DFT results

rigid-ion Morse (force field) gives O₄SiSn in Pmn2₁, no. 31 (+0.5% biaxial strain in the (001) plane) an atomic volume of 10.2 Å3/atom. r²SCAN gives HfO₆PbRu₂ in P4/mmm, no. 123 an atomic volume of 11.7 Å3/atom. LDA gives α-gallium mononitride (+1.5% biaxial strain in the (0001) plane) an atomic volume of 11.5 Å3/atom. In experiments on unstrained GaN (P63mc), the volume is 11.52 Å³/atom (diffraction). PBEsol predicts that In4GaP2As3 in R3m (-0.5% biaxial strain in the (11-20) plane) has an atomic volume of 25.8 Å3/atom. PET-MAD-S 1.6 (machine-learned potential) gives Cu₂LaSi₂ in I4/mmm, no. 139 an atomic volume of 16.9 Å3/atom. PBE gives germanium oxide (GeO₂) in C222₁, no. 20 an atomic volume of 17.0 Å3/atom. When GeO2 (P42/mnm) is measured, the volume is 9.26 Å³/atom (diffraction). r²SCAN gives Mg₂Sb₂Yb in P-3m1, no. 164 an atomic volume of 28.0 Å3/atom. Measurements on it find a volume of 28.24 Å³/atom (diffraction). r²SCAN predicts that CdO₆Rb₂Se₂ in R-3m, no. 166 has an atomic volume of 17.2 Å3/atom. Experimentally, it has a volume of 17.07 Å³/atom (298 K, diffraction). MACE-MPA-0 (machine-learned potential) gives hafnium(IV) sulfide (HfS₂) in Fm-3m, no. 225 an atomic volume of 20.2 Å3/atom. PBE+U gives Ca3PtCrO6 in C2/c an atomic volume of 12.8 Å3/atom. LDA gives Ag₃Ni in P4/mmm, no. 123 (-1.5% uniaxial strain along [110]) an atomic volume of 14.6 Å3/atom. PBEsol gives N₂TiZr₃ in Pm, no. 6 (-2.4% biaxial strain in the (010) plane) an atomic volume of 14.3 Å3/atom.